DFT results

Task: estimate the HSE06@PBE result for orthorhombic Hf₃ZrO₈ (Amm2) (-2.4% uniaxial strain along [010]).
Answer: calculated minimum direct band gap 6.438 eV

Q: What does PET-MAD-S 1.6 (machine-learned potential) give for 4H-ZnS (P63mc) (-0.75% biaxial strain in the (0001) plane)?
A: The mean atomic volume is 19.4 A^3/atom.
Measurements on unstrained ZnS (4-layer polytype, P63mc) find a volume of 19.81 Å³/atom (diffraction).

Task: estimate the DFT (PBEsol) result for tetragonal In₄NSb₃ (P4̄m2).
Answer: crystallographic density Dx 6.072 g/cm³, average distance from each atom to its closest neighbor 2.606 Å, unit-cell edge length a 4.332 Å, c lattice constant 12.22 Å and mean distance d_avg of the 4 nearest atoms from the N site 2.337 Å

Q: What does PET-MAD-S 1.6+D3(BJ) (machine-learned potential) give for In4Te2SeS (P3m1) (+0.75% biaxial strain in the (0001) plane)?
A: The mean atomic volume is 31.7 A^3/atom.

Q: What does PET-OMat-S (machine-learned potential) give for cubic RuMn (Pm3̄m)?
A: The isotropic aggregate VP is 6.141 km s⁻¹, the polycrystalline shear wave velocity is 3.286 km s⁻¹ and the Debye temperature derived from elastic moduli is 459.9 K.

Task: estimate the PW91 result for hexagonal SiGa (P6₃/mmc) (remark: doubtful: it includes the strain energy of another functional's geometry).
Answer: relative energy vs. the I4̄m2 polymorph 68.21 meV per atom

Q: What does DFT (PBEsol) give for trigonal MgCd₂O₃ (P3̄m1) (+2% biaxial strain in the (0001) plane)?
A: The energy relative to the unstrained structure is 6.526 meV per atom and the average in-plane stress (σxx + σyy)/2 (tensile > 0) is 4.457 GPa.

Task: estimate the MACE-MPA-0 (machine-learned potential) result for y-yttrium disilicate.
Answer: polycrystalline shear modulus in the Voigt-Reuss-Hill approximation 57.90 GPa, E_VRH 146.6 GPa, Poisson's ratio (Voigt–Reuss–Hill average) 0.266, isotropic aggregate VP 6.814 km s⁻¹, polycrystalline shear wave velocity 3.846 km s⁻¹ and Debye temperature derived from elastic moduli 537.0 K
As measured, Y2Si2O7 (C2/m) has a shear modulus of 65 GPa and a Poisson's ratio of 0.32. As measured, Y2Si2O7 (beta (type C), C2/m) has a Young's modulus of 188 GPa (ceramic, 300 K, nanoindentation).